Computed values

| crystal | symmetry | case | expt. | functional | remark | result |
|---|---|---|---|---|---|---|
| CoNi2WO6 | R3, no. 146 | under an applied pressure of 6 GPa | - | PBEsol+U | - | maximum site-projected spin moment 2.633 μ_B |
| CoZn2O3 | Cm, no. 8 | - | - | r²SCAN | - | maximum site-projected spin moment 2.546 μ_B |
| 2H-BaMnO3 | P6_3/mmc, no. 194 | under an applied pressure of 3 GPa | BaMnO3 (P63/mmc) at ambient pressure: ordered moment = 1.31 μB (for Mn, 1.7 K, neutron powder diffraction) | GGA-PBE | not the ground state | maximum site-projected spin moment 2.793 μ_B |
| Sr2CaCr2O6 | I4/mmm, no. 139 | - | - | PBE+U | - | maximum site-projected spin moment 2.890 μ_B |
| Ni7ZnO8 | Amm2, no. 38 | - | - | r²SCAN | - | maximum site-projected spin moment 1.660 μ_B |
| Mg3FeSi2O8 | Pmc2_1, no. 26 | uniaxial strain ∥ [010]: +0.75% | - | GGA-PBEsol | - | maximum site-projected spin moment 3.572 μ_B; strain energy 0.414 meV per atom; uniaxial normal stress (compression negative) 1.862 GPa |
| Li6CoCl8 | Fm-3m | -3.6% biaxial strain in the (001) plane | - | GGA-PBE | - | maximum site-projected spin moment 2.477 μ_B; strain energy 3.296 meV per atom; mean in-plane stress σ∥ (positive = tensile) -2.155 GPa |
| RbFeCl3 | P63/mmc | +2% biaxial strain in the (0001) plane | unstrained RbFeCl3 (P63/mmc): ordered moment = 2 μB (for Fe, 1.6 K, neutron powder diffraction) | r²SCAN | - | maximum site-projected spin moment 3.548 μ_B; strain energy 2.677 meV per atom; mean in-plane stress σ∥ (positive = tensile) 0.757 GPa |
| CuH4CoO4 | P-1, no. 2 | uniaxial strain ∥ [100]: +1.6% | - | HSE | - | maximum site-projected spin moment 2.631 μ_B |
| Sr4MgV3O12 | P1, no. 1 | - | - | r²SCAN | - | maximum site-projected spin moment 0.880 μ_B |
| Mo6MnSe8 | R-3, no. 148 | - | - | GGA-PBE | - | maximum site-projected spin moment 4.568 μ_B |
| cubic perovskite EuTiO3 | - | under an applied pressure of 6 GPa | - | GGA-PBEsol | - | maximum site-projected spin moment 6.487 μ_B |